Simulation summary

## Zn7BeSe8 in F-43m
HSE06 results
calculated E_gap with SO coupling: 2.58 eV

## Ca2TeSe in Pmmn, (101) surface
r2SCAN+rVV10 results
surface energy per unit area: 0.64 J m⁻²

## Bi2In3O5F5 in P-1
r2SCAN results
K_0: 106 GPa

## SrCaFe2O5 in P212121
r2SCAN results
mass density: 4.57 g/cm3
energy relative to the most stable decomposition products: 2 meV per atom
cohesive energy of the solid: 5.45 eV atom⁻¹

## Lu8Ge3RuO20 in P1
HSE06 results
calculated band gap E_g: 2.81 eV

## NaWO3 in Pm-3m, (210) surface
PBEsol results
surface energy per unit area: 1.46 J m⁻²

## orthorhombic CsPbBr3 in Pnma, (110) surface
r2SCAN+rVV10 results
surface energy per unit area: 0.28 J m⁻²

## PdS2 in Pbca, interstitial H
the study of a defect (r2SCAN+rVV10, against HSE06's band edges) results
energy of formation of the defect with the Fermi energy at the gap centre, in the growth limit that favours it: 1.37 eV

## SrTi2Ta4N10 in Cm
r2SCAN results
calculated lowest direct bandgap: 1.79 eV

## Zn2InGa2As3Te2 in Imm2
r2SCAN+rVV10 results
atomic volume: 25.8 A^3/atom

## NASICON-type MgTi4(PO4)6
HSE06 results
heat of formation: -2.71 eV atom⁻¹

## Rb2Si4O9 in P31m
r2SCAN+rVV10 results
mass density: 2.81 g/cm3
cohesive energy of the solid: 5.93 eV atom⁻¹
expt.: Rb2Si4O9 (amorphous): density = 2.862 g/cm³

## CuAl2PN4 in I-42m
r2SCAN results
K_0: 219 GPa

## Ta3W8N18 in Amm2
r2SCAN results
shear modulus: 187 GPa
Young modulus: 461 GPa

## Cd3Ga2Ge3O12 in Ia-3d
r2SCAN results
net spin moment: 0.00 Bohr magnetons per atom

## Hf4Sn2N3 in P-3m1
r2SCAN results
heat of formation: -1.26 eV atom⁻¹

## Ca2As2O7 in C2/c
r2SCAN results
K_0: 82 GPa

## CuIn2PSe2 in I-4m2
r2SCAN+rVV10 results
atomic volume: 24.6 A^3/atom

## Sr4Cd2As2Se3 in P-3m1, neutral Se vacancy
r2SCAN+rVV10 results
net magnetic moment of the vacancy supercell relative to the pristine supercell: 0.00 μ_B

## NaBa2Sr2SiS4 in P-42m
HSE06 results
calculated band gap E_g: 0.80 eV

## Cu(NO3)2 in P-3
r2SCAN+U+rVV10 results
remark: the magnetic order is undecided
max. atomic moment: 0.69 μ_B
saturation magnetic polarisation J_s: 0.08 T
min(E_non-FM) − E_FM: 0.0 meV per magnetic atom

## Ag2PbO2 in C2/c
r2SCAN results
atomic volume: 17.7 A^3/atom
expt.: volume = 17.34 Å³/atom (diffraction)

## Nb3CuC2S2 in P3m1, (10-12) surface
r2SCAN results
surface energy per unit area: 1.38 J m⁻²

## K2PaTaO6 in Fm-3m
r2SCAN results
heat of formation: -3.14 eV atom⁻¹